PBEsol run on NbPt3 (space group I4/mmm) finished: volume per atom = 15.4 Å³/atom [measured: NbPt3 (P21/m): volume = 15.35 Å³/atom (diffraction)]
PBEsol run on Ti2Ru3Bi2 (space group R3m) finished: volume per atom = 17.5 Å³/atom
SevenNet-0 (machine-learned potential) run on CrB-type YGe (space group Cmcm) finished: volume per atom = 23.1 Å³/atom
HSE06 run on Co2NiCuAl2In2 (space group Pm), 2 + 2 superlattice (remark: doubtful) finished: volume per atom = 14.2 Å³/atom
LDA run on CrFeIr6 (space group P4/mmm), (1+1) SL (remark: doubtful) finished: volume per atom = 13.1 Å³/atom
PBEsol run on Ni2BC (space group Amm2), (1+1) SL finished: volume per atom = 7.9 Å³/atom
PET-OMAD-S (machine-learned potential) run on PtSiGe (space group P4/mmm), (2+2) SL finished: volume per atom = 16.9 Å³/atom
rVV10 run on PdTeSe (space group P3m1), (1+1) SL finished: volume per atom = 23.4 Å³/atom
r2SCAN run on NbMoAs4 (space group P2/m), (1+1) SL finished: volume per atom = 17.6 Å³/atom
HSE06 run on SrCaAgMg (space group Pm), (1+1) SL finished: volume per atom = 33.5 Å³/atom
r2SCAN run on BaSrNi2Sn2 (space group P21/m), (2+2) SL finished: volume per atom = 26.5 Å³/atom
r2SCAN-L run on Re2AlGaSi2 (space group P4mm), (1+1) SL finished: volume per atom = 13.6 Å³/atom
PET-MAD-S 1.6 (machine-learned potential) run on SnPbTe2 (space group P-6m2), (4+4) SL finished: volume per atom = 34.3 Å³/atom
r2SCAN run on Ti2ON (space group P-62m), 2 + 2 superlattice finished: volume per atom = 10.4 Å³/atom
r2SCAN+D3(BJ)-ATM run on RbHTe (space group P21/m) finished: volume per atom = 33.8 Å³/atom
r2SCAN run on SrFeCoP2 (space group I-4m2) finished: volume per atom = 16.3 Å³/atom
PBEsol run on LaCmCl6 (space group P-6) finished: volume per atom = 24.8 Å³/atom
HSE06 run on CsAuHgTe2 (space group Cmme) finished: volume per atom = 39.0 Å³/atom
EAM (force field) run on Fe3Pt4Ni (space group I4/mmm) finished: volume per atom = 12.8 Å³/atom
WC run on KO (space group Cmce) finished: volume per atom = 18.4 Å³/atom [measured: volume = 19.10 Å³/atom (diffraction)]
PBEsol run on BSi2As (space group I-42d) finished: volume per atom = 16.2 Å³/atom
PET-OMat-S (machine-learned potential) run on Zn2STe (space group I-42d) finished: volume per atom = 24.5 Å³/atom
MACE-MPA-0 (machine-learned potential) run on MgSiO3 post-perovskite finished: volume per atom = 8.4 Å³/atom [measured: MgSiO3 (Pbca): volume = 10.40 Å³/atom (diffraction)]
PET-OMat-S+D3(BJ) (machine-learned potential) run on ZnCd5SeSTe4 (space group P3m1), 2 + 2 superlattice finished: volume per atom = 30.9 Å³/atom
PET-OMat-S+D3(BJ) (machine-learned potential) run on scheelite-type CaMoO4 (space group I41/a) finished: volume per atom = 13.0 Å³/atom [measured: volume = 12.99 Å³/atom (298 K, diffraction)]
r2SCAN run on Ir4SiGe (space group Pmc21), 1 + 1 superlattice finished: volume per atom = 13.9 Å³/atom
MACE-MPA-0 (machine-learned potential) run on DyH3 (space group P63/mmc) finished: volume per atom = 9.5 Å³/atom
PET-OMAD-S (machine-learned potential) run on zinc blende GaBi (space group F-43m) finished: volume per atom = 31.6 Å³/atom
PBEsol run on GdErB3C2 (space group Pmmm), (2+2) SL finished: volume per atom = 11.8 Å³/atom
PBEsol run on NbP2 (space group C2/m) finished: volume per atom = 15.6 Å³/atom
r2SCAN run on CrWB8 (space group P2/m), 1 + 1 superlattice finished: volume per atom = 8.0 Å³/atom
PET-OMat-S (machine-learned potential) run on orthorhombic RhSi finished: volume per atom = 14.0 Å³/atom [measured: RhSi (P21/c): volume = 13.04 Å³/atom (diffraction)]